First-principles data

CuAlF4 in #82 by DFT (PBEsol) → atomic volume 20.7 A^3/atom
Nb4AlC2P in #187 by PET-MAD-S 1.6 (machine-learned potential) → atomic volume 14.2 A^3/atom
SrMgGaGe2 in #119 by HSE06 hybrid DFT → atomic volume 22.5 A^3/atom
InGaAl4N5As in #8 by r2SCAN meta-GGA → atomic volume 12.9 A^3/atom
Mg2InHf3Ir6 in #71 by PET-OMat-S (machine-learned potential) → atomic volume 16.6 A^3/atom
LaCuGa2 in #166 by r2SCAN meta-GGA → atomic volume 20.8 A^3/atom
PdAgO2 in #47 by r2SCAN meta-GGA → atomic volume 13.6 A^3/atom
Sr2RuN2 in #139 by PET-MAD-S 1.6 (machine-learned potential) → atomic volume 19.2 A^3/atom
TaRh2Cu in #225 by DFT (PBEsol) → atomic volume 14.0 A^3/atom
AgInSe2 in #166 by MACE-MPA-0 (machine-learned potential) → atomic volume 23.1 A^3/atom [experimental value: AgInSe2 (I-42d): volume 27.00 Å³/atom (diffraction)]
La2GaGe in #225 by DFT-LDA → atomic volume 24.7 A^3/atom
HfZr2S2Se4 in #156, (0001) in-plane biaxial strain of +0.75% by PET-OMAD-S+D3(BJ) (machine-learned potential) → atomic volume 22.0 A^3/atom
CdZn4STe4 in #82 by AM05 → atomic volume 27.9 A^3/atom
Rh3Pt3Au2Zn4 in #139 by r2SCAN meta-GGA → atomic volume 14.5 A^3/atom
NiPdSn in #139 by r2SCAN meta-GGA → atomic volume 16.0 A^3/atom
NbS2 in C2/m by rVV10 → atomic volume 19.9 A^3/atom
InGaBAlP4 in Pm, -3.6% uniaxial strain along [001] by GFN1-xTB (tight binding) → atomic volume 20.1 A^3/atom
Ta3Sb in Pm-3m by PET-OMat-S (machine-learned potential) → atomic volume 18.8 A^3/atom [experimental value: Ta3Sb (Pm-3n): volume 18.24 Å³/atom (diffraction)]
AlN, (11-20) in-plane biaxial strain of -1.5% by revTPSS → atomic volume 10.3 A^3/atom [experimental value: unstrained AlN (P63mc): volume 10.43 Å³/atom (diffraction)]
ScYO3 in #11 by r2SCAN meta-GGA → atomic volume 14.0 A^3/atom
Sr4Au in P2/m by r2SCAN meta-GGA → atomic volume 48.6 A^3/atom
Ag3AuSe2 in R32, +1% uniaxial strain along [11-20] by r2SCAN meta-GGA → atomic volume 22.3 A^3/atom [experimental value: unstrained Ag3AuSe2 (I4132): volume 20.62 Å³/atom (diffraction)]
Mg3ZrCu4 in Im-3m by r2SCAN meta-GGA → atomic volume 15.9 A^3/atom
BaLa2Au in #99 by optPBE-vdW → atomic volume 36.2 A^3/atom